First-principles data

formula & space group & case & functional & volume [Å³/atom] & experimental value \\
\hline
InSbSeTe$_{2}$ & No. 12 & - & PBE+D3(BJ) & 29.0 & - \\
WSe3 & P21/c & - & PBEsol & 22.5 & - \\
51R-SiC & R3m & +1% biaxial strain in the (0001) plane & EDIP (force field) & 10.5 & unstrained SiC (51-layer polytype, R3m): volume 10.34 Å³/atom (diffraction) \\
Na$_{4}$BN$_{2}$Cl & No. 123 & - & PBEsol & 25.8 & - \\